formula; space group; system; method; remark; result; measured
BaAgAs; P63/mmc; (10-10) in-plane biaxial strain of +3%; r2SCAN; -; "cell parameter along the c axis 9.273 angstrom; mass per unit volume 6.101 g/cc; mean NN distance 2.931 angstrom; minimum first-shell distance around Ba 3.493 angstrom; d_max from Ba to its first coordination shell 3.581 angstrom; strain perpendicular to the (10-10) plane -1.552 %"; unstrained BaAgAs (P63/mmc): a = 4.607, c = 8.915 Å (powder XRD)
trigonal Te; -; -1.5% [1-100] uniaxial strain; PET-OMat-S+D3(BJ) (machine-learned potential); -; minimum optical phonon frequency ω_min at the Γ point (imaginary modes negative) 80.20 cm-1; -
Ba2NbSnO6; P4/mmm; -2.25% biaxial strain in (001), no Poisson relaxation; PBEsol; doubtful; "minimum first-shell distance around O 2.022 angstrom; d_max from O to its first coordination shell 2.137 angstrom"; -
K5Cl3Br2; R-3m; +2.4% shear, axes [0001] and [11-20]; WC; -; CBM effective mass 0.42 m₀; -
Ti2N2O; Cmc21; +2% strain along the [100] axis, no transverse cell relaxation; HSE03; -; calculated lowest direct bandgap 3.007 eV; -
Ti2Co3Pt3; P63/mmc; -; PBE; -; atomic volume 13.7 A^3/atom; -
SiO2; Ima2; (001) in-plane biaxial strain of -1.6%; PBEsol; -; "energy difference ΔE with respect to the unstrained lattice 3.517 meV/atom; average in-plane normal stress (+ tensile, − compressive) -1.573 GPa"; -
Pb4C3Ge; P3m1; -; r2SCAN+rVV10; -; DOS near E_F (about ±0.2 eV) 0.292 states/eV per atom; -
Ti3V2CN4; R-3m; +2.4% [11-20] uniaxial strain; LDA; -; atomic volume 9.0 A^3/atom; -
Ca3In; Fm-3m; (111) in-plane biaxial strain of -0.75%; r2SCAN; -; calculated electronic band gap 0.00 eV; -
In2Ag3Sn2; C2/m; +2.25% shear strain between [100] and [010]; PBE; -; "DOS near E_F (about ±0.2 eV) 0.341 states/eV per atom; energy difference ΔE with respect to the unstrained lattice 0.130 meV/atom; τ_shear 0.158 GPa"; -
CdHgZnTe3; Imm2; (001) in-plane biaxial strain of +1.5%; Stillinger-Weber (force field); -; atomic volume 32.3 A^3/atom; -
LaYIn2O6; P3m1; -; PBEsol; -; CBM effective mass 0.32 m₀; -
GaAlN2; P3m1; +1% [1-100] uniaxial strain; PBE; -; mean transverse normal strain -0.231 %; -
Li2ScTa; Pmm2; -; PBEsol; -; "DOS near E_F (about ±0.2 eV) 0.770 states/eV per atom; ⟨v_F⟩ 3.163 10⁵ m/s"; -
MgLa2TiO6; P21/c; +1.6% [100] uniaxial strain; CHGNet 0.3.0 (machine-learned potential); -; atomic volume 12.6 A^3/atom; unstrained MgLa2TiO6 (P21/c): volume = 12.10 Å³/atom (diffraction)
Ir2NiCuAl4; Cmmm; -; PBEsol; -; "cell parameter a 5.913 angstrom; b-axis length 11.78 angstrom; cell parameter along the c axis 2.954 angstrom; mass per unit volume 9.922 g/cc; mean NN distance 2.528 angstrom"; -
IrPtNi6Si8; Pm; -; LDA; doubtful: it includes the strain energy of another functional's geometry; formation energy -0.63 eV per atom; -
ZrZn2; Fd-3m; using the ZrFe2 cell parameters; PBE; -; "mean NN distance 2.627 angstrom; ⟨d_NN⟩ (Zn site, 6-fold coordination) 2.484 angstrom"; -
Ge3Si; P3m1; -; PBE; -; formation energy 0.04 eV per atom; -
Sb2SeTe2; -; 2D sheet, both in-plane lattice constants changed by +0.5%; PBEsol; -; "energy difference ΔE with respect to the unstrained lattice 0.391 meV/atom; mean normal membrane stress (tension positive) 0.422 N/m"; -
CdZn6O7; Imm2; -; mBJ; -; CBM effective mass 0.32 m₀; -
chalcopyrite ZnSiAs2; I-42d; -; PBE0@PBE; -; calculated electronic band gap 2.37 eV; band gap = 1.7 eV (chalcopyrite, 300 K, direct)
InAlSb2; R3m; -; PBE; -; calculated lowest direct bandgap 0.184 eV; -